Q: What does PBE give for W2V2Se3Te5 (space group P3m1) (spins ferromagnetic)?
A: The density of states within about 0.4 eV of the Fermi level is 0.347 states/eV per atom, the spin polarisation near the Fermi level is -20.78 % and the largest spin moment on one atom is 1.154 μB.

Task: estimate the PBEsol result for FeTaO₂Se₂ (space group P2/m).
Answer: density of states within about 0.4 eV of the Fermi level 0.521 states/eV per atom and largest spin moment on one atom 3.078 μB

Task: estimate the LDA result for Nb₄CN₃ (space group Amm2) (atomic ordering with Amm2 symmetry).
Answer: density of states within about 0.4 eV of the Fermi level 0.341 states/eV per atom and energy relative to the Cmm2 order -1.789 meV/atom

Task: estimate the LDA result for TaMo₃S₈ (space group P6̄m2) (+3% (0001) biaxial strain).
Answer: density of states within about 0.4 eV of the Fermi level 0.184 states/eV per atom

Task: estimate the PBE result for Ga₇Sb₆As (space group R3m).
Answer: density of states within about 0.4 eV of the Fermi level 0.050 states/eV per atom

Q: What does PBE give for inverse spinel iron(II,III) oxide (ε_[111] = -1.2%, uniaxial) (remark: not the ground state; doubtful: the cells may be in different spin or electronic states, so their differences needn't come from the stated change)?
A: The density of states within about 0.4 eV of the Fermi level is 0.912 states/eV per atom, the spin polarisation near the Fermi level is -46.71 %, the largest spin moment on one atom is 3.833 μB, the energy relative to the unstrained cell is -22.35 meV/atom and the uniaxial stress, positive in tension is -0.439 GPa.
When unstrained Fe3O4 (Fd-3m) is measured, the ordered moment is 3.7 μB (powder, for Fe, 298 K, B (octahedral) site, room temperature uncertain).

Q: What does PBE give for Ca3Cu2O4Cl2 (space group I4/mmm) (+2.4% uniaxial strain along [001])?
A: The density of states within about 0.4 eV of the Fermi level is 0.146 states/eV per atom, the energy relative to the unstrained cell is 0.151 meV/atom and the uniaxial stress, positive in tension is 0.342 GPa.

Q: What does PBEsol give for Ag₇AuIn₄ (space group P6̄m2) (8 GPa)?
A: The density of states within about 0.4 eV of the Fermi level is 0.219 states/eV per atom.

Q: What does LDA give for InBN₂ (space group R32) (remark: doubtful)?
A: The density of states within about 0.4 eV of the Fermi level is 0.122 states/eV per atom.

Task: estimate the LDA result for Mo₃ReS₈ (space group Pmm2) (+1.6% (010) biaxial strain).
Answer: density of states within about 0.4 eV of the Fermi level 0.339 states/eV per atom

Task: estimate the PBEsol result for HfTiOs2As2 (space group Amm2) (+1% biaxial strain in the (100) plane) (remark: doubtful: the average over energy may be far from the value at the Fermi level itself, and can even change the other way).
Answer: density of states within about 0.4 eV of the Fermi level 0.583 states/eV per atom

Task: estimate the LDA result for LiLaBi2O7 (space group I-4m2) (+3.6% shear strain between [100] and [001]) (remark: doubtful).
Answer: density of states within about 0.4 eV of the Fermi level 0.116 states/eV per atom

Task: estimate the AM05 result for Ta2NbWO8 (space group C2/m) (+1.2% biaxial strain in the (001) plane).
Answer: density of states within about 0.4 eV of the Fermi level 0.476 states/eV per atom

Q: What does r2SCAN give for manganese bismuth (MnBi) (space group P6₃/mmc) (ferromagnetic)?
A: The density of states within about 0.4 eV of the Fermi level is 0.384 states/eV per atom, the spin polarisation near the Fermi level is 4.32 % and the largest spin moment on one atom is 3.823 μB.
When MnBi (P63/mmc) is measured, the ordered moment is 3.5 μB (single crystal, for Mn, 300 K, single-crystal neutron diffraction).

Task: estimate the PBE result for HfVO₄ (space group P2₁) (+3% (010) biaxial strain, out-of-plane dimension fixed).
Answer: density of states within about 0.4 eV of the Fermi level 0.356 states/eV per atom, spin polarisation near the Fermi level 97.73 %, largest spin moment on one atom 0.758 μB and mean in-plane stress, positive in tension 9.521 GPa

Task: estimate the PBEsol result for La4310 (La₄Ni₃O₁₀) (space group I4/mmm) (+1.5% strain along the [001] axis, no transverse cell relaxation).
Answer: density of states within about 0.4 eV of the Fermi level 0.240 states/eV per atom, spin polarisation near the Fermi level -4.65 %, energy relative to the unstrained cell 2.214 meV/atom and uniaxial stress, positive in tension 4.059 GPa

Task: estimate the PBE+D3(BJ) result for TaMoS₃Se (space group P3̄m1) (+2.4% strain along the [112̄0] axis, no transverse cell relaxation).
Answer: density of states within about 0.4 eV of the Fermi level 0.333 states/eV per atom, energy relative to the unstrained cell 6.031 meV/atom and uniaxial stress, positive in tension 4.407 GPa

Task: estimate the PBE+D4 result for In₄Ga₂As₃Sb₃ (space group Amm2) (1.5 GPa).
Answer: density of states within about 0.4 eV of the Fermi level 0.314 states/eV per atom

Task: estimate the r2SCAN result for Ba₂Sr₂Sn₃Si₅ (space group Cm) (-2% (001) biaxial strain).
Answer: density of states within about 0.4 eV of the Fermi level 0.166 states/eV per atom, energy relative to the unstrained cell 9.306 meV/atom and mean in-plane stress, positive in tension -2.513 GPa

Q: What does PBE give for W₃Hf₂Si₁₀ (space group C2/m) (fixed W₃Mo₂Si₁₀ cell)?
A: The density of states within about 0.4 eV of the Fermi level is 0.258 states/eV per atom.

Q: What does optB86b-vdW give for Ge₅S₃Se₇ (space group Cm)?
A: The density of states within about 0.4 eV of the Fermi level is 0.244 states/eV per atom.

Task: estimate the PBE result for TaNb₂N₃ (space group P6̄2m).
Answer: density of states within about 0.4 eV of the Fermi level 0.196 states/eV per atom

Q: What does PBE give for TiTaAl2 (space group P3m1) (+1.2% biaxial strain in the (0001) plane) (remark: doubtful: the average over energy may be far from the value at the Fermi level itself, and can even change the other way)?
A: The density of states within about 0.4 eV of the Fermi level is 0.841 states/eV per atom.

Q: What does LDA give for Mo₄Cr₄CN₇ (space group P3m1) (remark: doubtful)?
A: The density of states within about 0.4 eV of the Fermi level is 0.579 states/eV per atom.

Task: estimate the vdW-DF result for C5Si7 (space group P3m1) (at 4.5 GPa) (remark: doubtful: the k-mesh, or the interpolation on it, may be too coarse).
Answer: density of states within about 0.4 eV of the Fermi level 0.205 states/eV per atom

Task: estimate the PBE+D3(BJ) result for Sn₂GeSiSe₈ (space group Pmmm).
Answer: density of states within about 0.4 eV of the Fermi level 0.400 states/eV per atom

Q: What does PBE+D3(BJ) give for NbPt₃S₆Se₂ (space group P2/m) (-3% (100) biaxial strain, out-of-plane dimension fixed) (remark: doubtful)?
A: The density of states within about 0.4 eV of the Fermi level is 0.355 states/eV per atom and the energy relative to the unstrained cell is 18.56 meV/atom.

Q: What does LDA give for Pt₄GeSi₃ (space group P2₁/m)?
A: The density of states within about 0.4 eV of the Fermi level is 0.259 states/eV per atom.

Task: estimate the LDA result for NbSi₂C₃ (space group P3m1) (-3.6% (112̄0) biaxial strain, out-of-plane dimension fixed).
Answer: density of states within about 0.4 eV of the Fermi level 0.289 states/eV per atom, energy relative to the unstrained cell 51.83 meV/atom and mean in-plane stress, positive in tension -21.49 GPa

Task: estimate the PBEsol result for HfTa₂Nb₃C₆ (space group Cm) (+3% (100) biaxial strain, out-of-plane dimension fixed).
Answer: density of states within about 0.4 eV of the Fermi level 0.339 states/eV per atom, energy relative to the unstrained cell 43.50 meV/atom and mean in-plane stress, positive in tension 19.68 GPa

Task: estimate the r2SCAN result for TaNbO₄ (space group Pmmm) (ε_[010] = +0.5%, uniaxial).
Answer: density of states within about 0.4 eV of the Fermi level 0.381 states/eV per atom, energy relative to the unstrained cell 0.362 meV/atom and uniaxial stress, positive in tension 2.456 GPa

Task: estimate the r2SCAN result for CoNi₂B₃ (space group Cmcm).
Answer: density of states within about 0.4 eV of the Fermi level 0.377 states/eV per atom and energy relative to the Amm2 order 0.730 meV/atom